Simulation summary

Calculations on TaNbRh6 (space group P4/mmm) (-4.5% biaxial strain in the (001) plane) with MS1 yield an atomic volume of 13.6 A^3/atom.
With MACE-MPA-0 (machine-learned potential), we obtain for In3Sc2Hf3 (space group Immm, No. 71) a heat of formation of -0.17 eV per atom.
Calculations on RuRe3 (space group Imm2, No. 44) (uniaxial [001] strain of -3.6%) with r2SCAN yield an atomic volume of 14.2 A^3/atom.
With OFR2, we obtain for RhMo (space group P4/mmm, No. 123) (-1.6% equibiaxial strain in (001)) an average DOS within approximately ±0.2 eV of the Fermi level of 0.536 states/eV per atom, a ⟨v_F⟩ of 7.276 10⁵ m/s, a strain energy of 12.54 meV atom⁻¹ and an average in-plane stress (σ_xx + σ_yy)/2 (tensile > 0) of -8.386 GPa.
With r2SCAN, we obtain for Cd3SbCl3 (space group Pm, No. 6) a d_avg (Cl site to first-shell neighbours) of 2.661 Å.
Calculations on YSc3Pd8Cu4 (space group Immm) (-0.75% uniaxial strain along [001]) with PET-OMat-S (machine-learned potential) yield a strain energy of 0.353 meV atom⁻¹ and a uniaxial stress σ (positive in tension) of -1.018 GPa.
With r2SCAN, we obtain for RaMnWO6 (space group P312) (at 6 GPa) a magnetic moment per atom of 0.33 μB/atom.
Calculations on VMnPd6 (space group P4/mmm) (at 10 GPa) with PBEsol+DMFT yield a largest local d moment surviving at long times in the paramagnet of 4.057 μB and an instantaneous d-shell moment (maximum over sites) of 4.140 μB.
With PBEsol, we obtain for Ni2Mo2W (space group I4mm, No. 107) a heat of formation of -0.01 eV per atom.
Calculations on Cu3CrLa2P4 (space group P-4m2, No. 115) with PBEsol (remark: doubtful) yield an average DOS within approximately ±0.2 eV of the Fermi level of 0.468 states/eV per atom.
Calculations on TiHf3C2S2 (space group P-3m1, No. 164) (+1.2% equibiaxial strain in (0001)) with r2SCAN yield a (0001) out-of-plane strain of -0.707 %.
Calculations on a 2D sheet of Hg6TeS3Se2 (+0.8% in-plane biaxial strain) with LDA yield a computed minimum direct band gap of 0.357 eV.
Calculations on ordered In0.6Ga0.4N (space group I-4m2, No. 119) with r2SCANh yield a computed bandgap energy of 1.02 eV.
Calculations on InPdF6 (space group C2/m, No. 12) with mTASK (remark: doubtful: the average over energy may be far from the value at the Fermi level itself, and can even change the other way) yield an average DOS within approximately ±0.2 eV of the Fermi level of 0.644 states/eV per atom.
With HSE06, we obtain for Ga2LaAg3O6 (space group C2/m, No. 12) (uniaxial [100] strain of -1%) a computed bandgap energy of 2.27 eV.
Calculations on CuBGe4N4 (space group P-43m, No. 215) with PET-MAD-S 1.6+D3(BJ) (machine-learned potential) yield a C11 of 53.54 GPa, a C12 of 53.93 GPa and a C44 of -7.89 GPa.
Calculations on CS2 (space group P42/mnm, No. 136) with LDA yield an atomic volume of 22.9 A^3/atom.
With EAM (force field), we obtain for NiFeAg2Co6 (space group Amm2, No. 38) a B_0 of 150 GPa.
Calculations on Sc3YO6 (space group R-3, No. 148) with HSE06 yield a computed minimum direct band gap of 5.961 eV and a median optical transition energy of 10.19 eV.
With AM05, we obtain for NiPd2Pt2Co3 (space group P-4m2, No. 115) a magnetic moment per atom of 1.01 μB/atom.
Calculations on Pt4VSi5 (space group P3m1, No. 156) (+0.8% equibiaxial strain in (0001)) with r2SCAN yield a (0001) out-of-plane strain of -0.509 %.
Calculations on ZnTe (space group P63/mmc, No. 194) with PBEsol yield an atomic volume of 22.9 A^3/atom. In experiments on ZnTe (F-43m), the volume is 28.22 Å³/atom (diffraction).
Calculations on K2Cs4SbP (space group P-6m2, No. 187) (uniaxial [0001] strain of -1%) with PET-OMAD-S+D3(BJ) (machine-learned potential) yield an atomic volume of 40.2 A^3/atom.
Calculations on Ag2O3 (space group Fdd2) (+2% biaxial strain in the (100) plane) with r2SCAN yield an atomic volume of 12.8 A^3/atom. When unstrained Ag2O3 (Fdd2) is measured, the volume is 12.36 Å³/atom (diffraction).